Computed values

* MgTi2Rh3 (P4/mmm): HSE06 bulk modulus 168 GPa
* FeCo2In2Ga2 (Fmmm): SevenNet-l3i5 (machine-learned potential) shear modulus (Hill average) 43.17 GPa, Young's modulus (Hill average) 114.1 GPa, highest zone-centre vibration of the computed cell 283.8 cm⁻¹, energy of mixing from FeCo2In4 and FeCo2Ga4 in the I4/mmm structure 50.42 meV/atom, Poisson's ratio (Hill average) 0.322, longitudinal speed of sound in a polycrystal 4.444 km/s
* lithium gallium sulfide (I-42d): r2SCAN density 2.925 g/cm³, mean distance to the nearest neighbour 2.319 Å, lattice constant a 5.577 Å, lattice constant c 10.28 Å, mean distance from Ga to its 4 nearest neighbours 2.283 Å; vs experiment: LiGaS2 (Pna21): density = 2.94 g/cm³ (calculated X-ray density)
* In3AlN4 (P-43m): PET-OMat-S+D3(BJ) (machine-learned potential) volume 14 Å³/atom
* TaFe3Ni2 (Fmm2): SevenNet-l3i5 (machine-learned potential) (remark: doubtful: it relaxed to a cell whose proportions differ from the given one's by over 8%) energy of formation -0.1 eV/atom
* Cd2HgS2Se (P1): PBEsol energy of formation -0.4 eV/atom
* AgNCO (P21/m): rVV10 lattice constant a 3.317 Å, lattice constant b 6.418 Å, lattice constant c 5.655 Å, density 4.135 g/cm³, mean distance to the nearest neighbour 1.432 Å, β of the conventional cell 90.70 °; vs experiment: a = 5.474, b = 6.378, c = 3.417 Å (neutron powder diffraction, on the paper's own axes), density = 4 g/cm³ (cyanate)
* MgCd2S3 (I-4m2), +1% axial strain in the [001] direction: r2SCAN lowest optical phonon at the zone centre (negative if imaginary) 51.81 cm⁻¹, mean lattice thermal conductivity at 300 K 9.907 W/(m K), lattice thermal conductivity across the c axis at 300 K 10.88 W/(m K), mean lattice thermal conductivity at 300 K with a single isotope of each element 10.21 W/(m K)
* K2H2Se (C2/c): SCAN+rVV10 volume 22 Å³/atom
* stannite Cu2HgSiTe4, uniaxially strained by +1.6% along [100], zero transverse strain: r2SCAN energy relative to the unstrained cell 1.638 meV/atom, uniaxial stress, positive in tension 1.159 GPa
* YSbS3 (P21/m): LDA (remark: doubtful) hole mass (harmonic mean over directions) 0.787 m_e
* germanium diselenide (C2221): PBEsol+D3(BJ) (remark: doubtful: it relaxed to a cell whose proportions differ from the given one's by over 8%) volume 27 Å³/atom